Cd2RhMn (space group No. 225) (at 3 GPa) was studied in SevenNet-0 (machine-learned potential), where its atomic volume equals 16.8 Å³ per atom.

Within GGA-PBE, Cu5Ni3Pt2 (space group No. 12) (uniaxially strained by +3% along [100]) is found to have an atomic volume of 12.6 Å³ per atom.

Within PET-OMat-S (machine-learned potential), NiPt2ZrSi4 (space group No. 6) (uniaxially strained by +2.4% along [001]) is found to have an atomic volume of 15.7 Å³ per atom.

Si5C4Ge (space group No. 119) (uniaxially strained by +1.5% along [001]) was studied in GGA-PBEsol, where its atomic volume equals 12.0 Å³ per atom.

Within PET-OMat-S (machine-learned potential), TaGaCu4O8 (space group No. 119) is found to have an atomic volume of 12.1 Å³ per atom.

Fe5CuO8 (space group R-3m) was studied in GGA-PBE (remark: not the ground state), where its atomic volume equals 10.8 Å³ per atom.

cubic perovskite ZrBaO3 (under biaxial strain of +0.8% in the (110) plane) was studied in rigid-ion Morse (force field), where its atomic volume equals 14.9 Å³ per atom. In experiments on unstrained ZrBaO3 (Pm-3m), the volume is 14.73 Å³/atom (diffraction).

InNi2Ag3 (space group No. 187) was studied in GGA-PBEsol, where its atomic volume equals 15.3 Å³ per atom.